[r²SCAN+rVV10] Ho2ZnSb4 [P-4m2]: bulk modulus B = 68 GPa
[phonons alone in r²SCAN, at 300 K] Sc2GeAs [Cmcm]: electron mean free path λ at 300 K (r2SCAN, with any SOC correction) = 9.7 nm, ρ_ph(300 K) = 34.53 uOhm cm
[AMSET without the carriers' screening of phonons (r²SCAN's bands fitted to HSE06's, with spin-orbit coupling)] KPb [I41/acd]: Fröhlich scattering fraction for holes in the impurity-free crystal at 600 K = 97 %, thermoelectric power factor (PF) anisotropy ratio, best/worst axis, with hole doping optimized for the best axis (AMSET, T = 600 K) = 1.5, peak thermoelectric power factor (PF) for holes along the most favorable axis calculated with AMSET at 600 K = 3.1 μW/(cm K²), AMSET electrical conductivity at 600 K for a hole concentration of 10¹⁹ cm⁻³ = 7 S/cm, AMSET carrier mobility at a p-type doping level of 10¹⁹ cm⁻³ and T = 600 K = 5 cm² V⁻¹ s⁻¹
[r²SCAN+rVV10] Ni3Bi2Se2 [C2/m]: mean atomic volume = 19.1 Å^3/atom [experiment: volume 19.37 Å³/atom (diffraction)]
[r²SCANh] CaMg2Ga2N4 [Cm]: calculated direct band gap = 2.89 eV, calculated band-gap energy (incl. SOC) = 2.89 eV, theoretical density = 4.23 g/cm^3, E_hull (compound itself excluded from the hull) = 14 meV per atom
[r²SCAN] Sc4Co3Ru [P4/mmm]: mean atomic volume = 15.7 Å^3/atom
[r²SCAN with independent particles and G0W0's gap, at 365 nm] tetragonal Sr2MgWO6, gap: G0W0, wavelength: 365, thickness: 500: n at 365 nm (for ħω < direct E_g) = 2.13, refractive-index anisotropy Δn at 365 nm (when below the direct energy gap) = 0.007
[r²SCAN+rVV10] Bi2O2(BO3) [Cmc21], (101)-oriented surface: specific surface energy = 0.64 J/m²
[HSE06+D3] SnSbO2Cl [I4mm]: calculated band-gap energy = 2.10 eV
[Meep, on r²SCAN with the gap of HSE06] LiBaBO3 [P21/c]: metalens zone efficiency at 532 nm = 14.1 %
[r²SCAN] Th2Sb3Se [P4mm]: theoretical density = 8.81 g/cm^3, E_hull (compound itself excluded from the hull) = -10 meV per atom, cohesive energy = 4.89 eV/atom, total DOS at the Fermi energy = 0.21 per eV per atom
[G₀W₀@r²SCAN (with r²SCAN's spin-orbit coupling added)] In4Te3 [Pnnm]: calculated smallest direct gap from G0W0 with spin-orbit coupling = 0.55 eV, calculated G0W0+SOC direct–fundamental gap difference = 0.00 eV
[r²SCAN, from the Fermi surface] Pb2Sn2As3 [R-3m]: mean intraband plasma frequency at the r2SCAN level = 3.81 eV
[r²SCANh] Sr6Nb2O11 [P1]: electronic dielectric constant = 3.61, min ω_opt(Γ) = 47 cm-1, highest Γ-point phonon frequency including LO–TO splitting = 798 cm-1
[r²SCAN+U] Li2MnV(PO4)2F2 [P-1]: bulk modulus B = 85 GPa
[r²SCAN+D4] HfZrS6 [Pm]: net magnetization = 0.00 Bohr magnetons per atom